Within DFT (PBE), rhombohedral Rh<sub>2</sub>O<sub>3</sub> (rhodium sesquioxide) (space group No. 167) (+1.5% (10-10) biaxial strain, out-of-plane dimension fixed) is found to have a directional harmonic mean hole mass ⟨1/m<sub>h</sub>*⟩⁻¹ of 2.328 m0, an energy difference ΔE with respect to the unstrained lattice of 7.193 meV per atom and an average of the two in-plane principal stresses (tension taken as positive) of 6.798 GPa.
monoclinic NaAgAl<sub>2</sub>S<sub>4</sub> (space group No. 12) (at 1 gigapascals) was studied in GLLB-SC, where its calculated E<sub>gap</sub> equals 3.55 eV.
hexagonal SrSnTe<sub>3</sub> (space group No. 194) was studied in PBE+D3(BJ), where its mean atomic volume equals 33.7 A^3/atom.
Within PBE+D3(BJ), rhombohedral ordered Ga<sub>0.4</sub>Al<sub>0.6</sub>As<sub>0.8</sub>Sb<sub>0.2</sub> (space group No. 160) is found to have a mean atomic volume of 24.2 A^3/atom.
Within HSE06@PBE, a sheet of GeBiSbTe4 is found to have a calculated minimum direct band gap of 0.978 eV.
Within DFT (PBE), WCrGe2Si2 (space group Amm2) (+3% biaxial strain in the (001) plane, other dimensions held) is found to have an average distance from each atom to its closest neighbor of 2.606 Å, a shortest bond length from W to its first coordination sphere of 2.666 Å and a longest W bond length in the first coordination shell of 2.732 Å.
Within DFT (PBEsol), wurtzite BeS (space group P63mc) is found to have a bulk modulus of 97 GPa. Experimentally, BeS (F-43m) has a bulk modulus of 105 GPa.
tetragonal ordered HfSn<sub>0.5</sub>Si<sub>0.25</sub>Ge<sub>0.25</sub>O<sub>4</sub> (space group No. 115) (-3% strain applied along the [100] axis) was studied in DFT (PBEsol) (remark: doubtful: the cells may differ in a second way, such as a distortion that only some of them made, so their differences needn't come from the stated change), where its c-axis length equals 6.538 Å, its density equals 7.571 g/cc, its average distance from each atom to its closest neighbor equals 1.855 Å, its shortest bond length from Si to its first coordination sphere equals 1.614 Å, its longest Si bond length in the first coordination shell equals 1.671 Å and its mean transverse normal strain equals 0.914 %.
Within r2SCAN+rVV10, 1T-vanadium disulfide (space group No. 164) (keeping the TiS<sub>2</sub> lattice) is found to have a total magnetic moment per atom of 0.33 μB per atom.
Within SevenNet-0 (machine-learned potential), tetragonal Au<sub>2</sub>PdPbO<sub>4</sub> (space group No. 119) is found to have a mean atomic volume of 14.7 A^3/atom.
tetragonal Sc<sub>2</sub>PCl<sub>3</sub> (space group No. 123) was studied in revPBE, where its DOS within ~0.2 eV of E<sub>F</sub> equals 0.331 states/eV per atom.
PdSi (space group P213) was studied in PET-MAD-S 1.6 (machine-learned potential), where its mean atomic volume equals 14.2 A^3/atom. When PdSi (Pnma) is measured, the volume is 14.51 Å³/atom (diffraction).